DFT results

compound  symmetry  system  functional  remark  result  observed
tetragonal WTaNbRu3  P4mm  -  DFT (r2SCAN)  -  density 13.52 g/cm³; mean distance to the nearest neighbour 2.673 Å; lattice constant a 2.990 Å; lattice constant c 10.45 Å; mean distance from the W site to its 8 nearest neighbours 2.690 Å  -
MgCN2  I-42d  -  DFT-PBEsol  -  density 1.924 g/cm³; mean distance to the nearest neighbour 1.432 Å; lattice constant a 8.919 Å; lattice constant c 5.584 Å; mean distance from the Mg site to its 4 nearest neighbours 2.061 Å  -
trigonal RbNaZrF6  P312  -  DFT (r2SCAN)  -  density 3.036 g/cm³; mean distance to the nearest neighbour 2.140 Å; lattice constant a 5.847 Å; lattice constant c 5.794 Å; mean distance from the Na site to its 6 nearest neighbours 2.294 Å  -
cubic MgZrZn2  Fm-3m  -  DFT (r2SCAN)  -  density 5.859 g/cm³; mean distance to the nearest neighbour 2.830 Å; lattice constant a 6.536 Å; mean distance from the Mg site to its 8 nearest neighbours 2.830 Å  -
Heusler ScPt2In  -  -  DFT (r2SCAN)  -  density 13.01 g/cm³; mean distance to the nearest neighbour 2.835 Å; lattice constant a 6.548 Å; mean distance from the Pt site to its 8 nearest neighbours 2.835 Å  -
monoclinic ScAlN2  C2/m  -  DFT (r2SCAN)  -  density 3.584 g/cm³; mean distance to the nearest neighbour 1.968 Å; lattice constant a 10.58 Å; lattice constant b 3.468 Å; lattice constant c 6.183 Å; β of the conventional cell 125.3 °  -
Sn5PbAs6  Cm  -  r2SCAN+D3(BJ)  -  density 6.168 g/cm³; mean distance to the nearest neighbour 2.655 Å; lattice constant a 16.55 Å; lattice constant b 4.087 Å; lattice constant c 10.05 Å; β of the conventional cell 97.92 °  -
rhombohedral ScAgSSe  R-3m  -  DFT (r2SCAN)  -  density 5.193 g/cm³; mean distance to the nearest neighbour 2.648 Å; lattice constant a 4.220 Å; lattice constant c 32.83 Å; mean distance from the Sc site to its 7 nearest neighbours 2.755 Å  -
orthorhombic TiNb2Co  Imm2  -  DFT (r2SCAN)  -  density 7.634 g/cm³; mean distance to the nearest neighbour 2.661 Å; lattice constant a 3.165 Å; lattice constant b 4.513 Å; lattice constant c 8.914 Å; mean distance from the Nb site to its first shell of neighbours 2.864 Å  -
rhombohedral Sc2RhZn3  R-3m  -  DFT (r2SCAN)  -  density 6.631 g/cm³; mean distance to the nearest neighbour 2.708 Å; lattice constant a 5.099 Å; lattice constant c 12.98 Å; mean distance from the Rh site to its 6 nearest neighbours 2.616 Å  -
hexagonal Ru2Mo3N5  P-6m2  -  DFT-PBEsol  -  density 9.286 g/cm³; mean distance to the nearest neighbour 2.091 Å; lattice constant a 2.840 Å; lattice constant c 14.34 Å; mean distance from the Ru site to its 6 nearest neighbours 2.268 Å  -
orthorhombic Ba2Pt3Ga  Pmm2  -  DFT-PBEsol  -  density 10.16 g/cm³; mean distance to the nearest neighbour 2.750 Å; lattice constant a 4.279 Å; lattice constant b 4.527 Å; lattice constant c 7.839 Å; mean distance from the Pt site to its 3 nearest neighbours 2.576 Å  -
rhombohedral Al2S3  R-3  -  DFT (r2SCAN)  -  density 2.821 g/cm³; mean distance to the nearest neighbour 2.383 Å; lattice constant a 6.003 Å; lattice constant c 16.99 Å; mean distance from the Al site to its 6 nearest neighbours 2.416 Å  Al2S3 (wurtzite): density = 2550 kg/m³
tetragonal SrCaMnSeO6  I-4  -  DFT (r2SCAN)  not the ground state  density 5.180 g/cm³; mean distance to the nearest neighbour 2.042 Å; lattice constant a 5.412 Å; lattice constant c 7.827 Å; mean distance from Sr to its 12 nearest neighbours 2.738 Å; mean distance from Ca to its 12 nearest neighbours 2.732 Å  -
monoclinic Y4ZrNbZn6  C2/m  -  DFT (r2SCAN)  -  density 6.293 g/cm³; mean distance to the nearest neighbour 2.922 Å; lattice constant a 14.62 Å; lattice constant b 4.878 Å; lattice constant c 8.395 Å; β of the conventional cell 124.7 °  -
orthorhombic FeAs2  Pnnm  -  DFT-PBEsol  -  density 7.764 g/cm³; mean distance to the nearest neighbour 2.327 Å; lattice constant a 5.244 Å; lattice constant b 5.907 Å; lattice constant c 2.841 Å; mean distance from the Fe site to its 6 nearest neighbours 2.343 Å  density = 7.4 g/cm³ (loellingite), a = 5.268, b = 5.963, c = 2.901 Å (diffraction, on the paper's own axes)
monoclinic MgAlBF8  Cm  -  rVV10  -  density 2.502 g/cm³; mean distance to the nearest neighbour 1.587 Å; lattice constant a 9.308 Å; lattice constant b 5.370 Å; lattice constant c 5.685 Å; β of the conventional cell 90.07 °  -
cubic Y6InBiO2  Fm-3m  under uniaxial strain of +1% in the [110] direction  DFT (r2SCAN)  -  density 6.712 g/cm³; mean distance to the nearest neighbour 2.588 Å; shortest distance from In to its first shell of neighbours 3.377 Å; longest distance from In to its first shell of neighbours 3.418 Å; mean transverse strain -0.343 %  -
monoclinic BaSr3Pt2I2  Pm  -  DFT-PBEsol  -  density 6.723 g/cm³; mean distance to the nearest neighbour 3.150 Å; lattice constant a 6.269 Å; lattice constant b 4.565 Å; lattice constant c 9.164 Å; β of the conventional cell 100.5 °  -
tetragonal Cs2SrMnI5Br  I4mm  -  hybrid DFT (HSE06)  -  density 4.177 g/cm³; mean distance to the nearest neighbour 3.135 Å; lattice constant a 8.712 Å; lattice constant c 11.76 Å; mean distance from Br to its 2 nearest neighbours 2.831 Å; mean distance from I to its 2 nearest neighbours 3.076 Å  -
cubic Zr4Rh4AsP3  P-43m  -  DFT (r2SCAN)  -  density 7.302 g/cm³; mean distance to the nearest neighbour 2.584 Å; lattice constant a 5.988 Å; mean distance from As to its 4 nearest neighbours 2.620 Å; mean distance from P to its 4 nearest neighbours 2.584 Å  -
trigonal MoTaNb2C2  P3m1  -  DFT (r2SCAN)  -  density 9.902 g/cm³; mean distance to the nearest neighbour 2.167 Å; lattice constant a 3.114 Å; lattice constant c 9.722 Å; mean distance from the Mo site to its 3 nearest neighbours 2.130 Å  -
orthorhombic La2Cu2In  Immm  -  DFT-PBEsol  -  density 7.560 g/cm³; mean distance to the nearest neighbour 2.792 Å; lattice constant a 4.512 Å; lattice constant b 5.985 Å; lattice constant c 8.456 Å; mean distance from the La site to its 15 nearest neighbours 3.394 Å  -
RbVI6  C2/m  -  DFT-PBEsol  -  density 4.708 g/cm³; mean distance to the nearest neighbour 2.810 Å; lattice constant a 11.46 Å; lattice constant c 9.424 Å; β of the conventional cell 125.2 °; mean distance from the I site to its first shell of neighbours 2.672 Å  -